Calculated properties

formula; space group; method; remark; volume per atom [Å³/atom]; experimental value
TiNbSi4; Amm2; DFT (PBE); -; 14.7; -
TiNbO4; Imm2; MACE-MPA-0 (machine-learned potential); -; 18.8; -
WHfO4; Pmmm; DFT (PBEsol); -; 11.8; -
AlIn3P2O10; P1; SevenNet-l3i5+D3(BJ) (machine-learned potential); -; 12.6; -
Ta3Sn; Pm-3n; r²SCAN+rVV10; -; 18.5; volume = 18.36 Å³/atom (diffraction)
corundum-type In2O3; R-3c; DFT (PBE); -; 13.2; volume = 12.61 Å³/atom (diffraction)
TaAsP; C2/m; PET-OMat-S (machine-learned potential); -; 17.4; -
Nb2WMo3; Cmm2; DFT (PBEsol); -; 16.0; -
La2YScO6; R3; DFT (PBE); -; 14.9; -
SiGe2N4; P21/m; DFT (PBE); -; 12.0; -
rock-salt calcium selenide; Fm-3m; DFT (PBEsol); -; 25.4; -
CdHg4STe4; Cm; DFT-LDA; -; 31.8; -
GaP (gallium phosphide); C2/m; DFT (PBEsol); doubtful: it relaxed to a cell whose proportions differ from the given one's by over 8%; 20.2; GaP (F-43m): volume = 20.24 Å³/atom (diffraction)
PtBi2 (platinum dibismuthide); I4/mmm; MACE-MPA-0 (machine-learned potential); -; 25.9; PtBi2 (Pa-3): volume = 25.09 Å³/atom (diffraction)
ZnCd3Sn2O8; Pm; DFT (PBEsol); -; 12.2; -
alpha-cristobalite SiO2; P41212; BKS (force field); -; 13.2; volume = 14.11 Å³/atom (10 K, diffraction)
PbSiC2; R3m; DFT (PBE); -; 14.3; -
Ag3In2BiO6; C2/m; DFT (PBE); -; 16.4; -
SiC; P-6m2; rev-vdW-DF2; -; 13.8; SiC (R3m): volume = 10.33 Å³/atom (diffraction)
Mg3CdSnSiO8; R3m; SevenNet-0 (machine-learned potential); -; 11.4; -
Ca2NI; R-3m; DFT (PBEsol); -; 22.1; -
B3 aluminum phosphide; -; PET-MAD-S 1.6 (machine-learned potential); -; 20.5; -
SnGeSi10; P1; GFN1-xTB (tight binding); -; 22.8; -
Si2GeC; P-4m2; DFT (PBEsol); -; 15.0; -
SnBiSbTe4; R3m; rev-vdW-DF2; -; 33.4; -
BAl3P4; Cc; DFT-LDA; -; 17.6; -
SnO2; P3221; r2SCAN meta-GGA; -; 16.7; SnO2 (P42/mnm): volume = 11.92 Å³/atom (diffraction)
In4P2AsSb; Pmm2; DFT (PBEsol); -; 28.2; -
In4GaSb4As; Imm2; SevenNet-0 (machine-learned potential); -; 33.7; -
Zn3Pb; Pm-3m; DFT (PBEsol); -; 18.8; -
Ba3CdFe2O6; C2/m; DFT (PBE); -; 16.4; -
L12 NiPt3; Pm-3m; MACE-MPA-0 (machine-learned potential); -; 14.6; -